CdMnWI7 (C2/m) was studied in r²SCAN+U+rVV10, where its ΔHf equals -0.56 eV/atom.

AgO (P4/mbm) was studied in PBE, where its mean atomic volume equals 14.3 Å³/atom. Experiment gives AgO (C2/c) a volume of 13.33 Å³/atom (diffraction).

Within r2SCAN, WOsGe (Pnma, No. 62) is found to have a magnetic moment of 0.00 μB/atom.

Cs2Hf4O9 (R-3m, No. 166) was studied in PBE, where its calculated bandgap equals 3.79 eV.

LaI3 (Pmmn, No. 59) was studied in r2SCAN, where its magnetic moment equals 0.00 μB/atom.

rock-salt CaS (Fm-3m, No. 225) was studied in HSE06, where its ΔHf equals -2.33 eV/atom. Experimentally, it has a formation enthalpy of -113.4 kcal/mol (291 K).

Mg2BeAs2 (P-4m2) was studied in r2SCAN, where its ΔHf equals -0.38 eV/atom.

Within r²SCAN+U, cubic Sr2NiWO6 (Fm-3m) is found to have a ΔHf of -2.62 eV/atom.

EuB2O3F2 (Pmn21, No. 31) was studied in r2SCAN, where its calculated bandgap equals 1.75 eV.

CoZr4S8 (Pm, No. 6) (double counting: fixed, kelvin: 600) was studied in PBEsol+DMFT at 600 K with a fixed double counting, paramagnetic, where its DMFT bandgap Eg in the PM phase equals 0.0 eV, its DMFT mass enhancement 1/Z equals 1.2, its electronic specific heat coefficient γ per formula unit from dynamical mean-field theory equals 21.8 mJ/(mol K²), its largest long-lived local moment of the paramagnet along a single axis from dynamical mean-field theory equals 1.8 Bohr magnetons and its highest DMFT-calculated instantaneous local moment along the quantization axis equals 1.97 Bohr magnetons.

La2CrO2Br4 (P-1, No. 2) was studied in r²SCAN+U, where its mean atomic volume equals 24.6 Å³/atom.

Within r²SCAN+rVV10, CsBaBr3 (Pnma, No. 62) is found to have a ΔHf of -2.33 eV/atom.

Co2TaSn (I4/mmm, No. 139) was studied in PBE, where its mean atomic volume equals 14.6 Å³/atom.

ZrOsTe (F-43m, No. 216) was studied in r2SCAN, where its crystallographic density Dx equals 10.73 g/cm^3, its energy relative to competing phases equals 196 meV per atom and its E_coh equals 5.91 eV/atom.

IrOF2 (C2/c) was studied in a test of r²SCAN's magnetic order (no splitting calculated), where its HSE06-calculated average altermagnetic (AM) splitting of opposite-spin bands equals 0.000 eV.

YHgBr3 (P-3, No. 147) was studied in HSE06, where its calculated direct band gap equals 1.78 eV.

Ru2Rh (P63/mmc) was studied in r2SCAN, where its crystallographic density Dx equals 12.44 g/cm^3, its energy relative to competing phases equals 2 meV per atom, its E_coh equals 6.01 eV/atom and its DOS at the Fermi level equals 0.89 per eV per atom.

TlBiF6 (R-3m) was studied in HSE06, where its calculated bandgap equals 3.99 eV.

rock-salt ScN (Fm-3m) was studied in PBE, where its incompressibility equals 200 GPa. In experiments on it, the bulk modulus is 221 GPa (powder, synchrotron XRD in a diamond anvil cell to 53.9 GPa).

Within r2SCAN, LiScGe (P63mc, No. 186) is found to have an incompressibility of 73 GPa.

Within r2SCAN, Cs2RbKRu2O8 (P-3m1, No. 164) is found to have a mean atomic volume of 20.9 Å³/atom.

Within r²SCAN+rVV10, ZrPCl (Pmmn, No. 59) is found to have a magnetic moment of 0.00 μB/atom.

NiPd6Tl (P4/mmm) was studied in r2SCAN, where its ΔHf equals -0.08 eV/atom.

Within r²SCAN+rVV10, YMn6Ge2 (I4/mmm, No. 139) is found to have a magnetic moment of 0.82 μB/atom.

Within r²SCAN+rVV10, NaLaTc2O6 (Pmc21) is found to have a mean atomic volume of 11.9 Å³/atom.

Ba2Mn2CuAlP4 (P-4m2) was studied in r2SCAN, where its ΔHf equals -0.96 eV/atom.

MnAs2O6 (P-31m, No. 162) was studied in r²SCAN+U, where its modulus of rigidity (G) equals 76 GPa and its elastic modulus (E) equals 196 GPa.

Hf2Ag7 (I4/mmm, No. 139) was studied in r2SCAN, where its crystallographic density Dx equals 11.15 g/cm^3, its energy relative to competing phases equals 29 meV per atom, its E_coh equals 3.67 eV/atom and its DOS at the Fermi level equals 0.30 per eV per atom.

RbTlIn2Te4 (I422, No. 97) was studied in HSEsol, where its calculated bandgap equals 1.96 eV.

S2OCl6 (P1, No. 1) was studied in r²SCAN+D4, where its energy relative to competing phases equals 43 meV per atom.

full-Heusler Co2MnSi was studied in r2SCAN, where its ΔHf equals -0.49 eV/atom. In the lab, Co2MnSi (Fm-3m) shows a formation enthalpy of -169 kJ/mol (at 298 K, by direct synthesis calorimetry).

Within an optimally tuned hybrid (PBE-based), K3P (P63/mmc) is found to have an offset of the lowest direct gap above the band gap, calculated with the optimally tuned hybrid of 0.07 eV, a tuned percentage of short-range HF exchange of 25.3 % and a spread Ω of the Wannier function used in the optimal tuning of 3.62 Å².